Computed values

At the PBE level, AuGaSe2 (P3m1) shows a volume of 26.7 Å³ per atom. At the Stillinger-Weber (force field) level, Cd4S3Se (P3m1) shows a volume of 25.5 Å³ per atom. At the r2SCAN level, TaNbW2As8 (Cm) (-3% biaxial strain in the (100) plane) shows a volume of 16.9 Å³ per atom. According to PBE+U, Na2FeAlF7 (Imma) has a volume of 12.8 Å³ per atom. According to PET-OMat-S (machine-learned potential), Mn6PtNi5 (P2/m) has a volume of 12.8 Å³ per atom. At the PET-MAD-S 1.6 (machine-learned potential) level, melilite-type Ba2ZnGe2O7 shows a volume of 16.2 Å³ per atom. Experimentally, unstrained AlAs (F-43m) has a volume of 22.67 Å³/atom (diffraction). At the PBE+D3 level, zinc-blende AlAs (F-43m) (-3% biaxial strain in the (001) plane) shows a volume of 22.7 Å³ per atom. At the optB88-vdW level, HgZnS2 (P3m1) shows a volume of 22.9 Å³ per atom.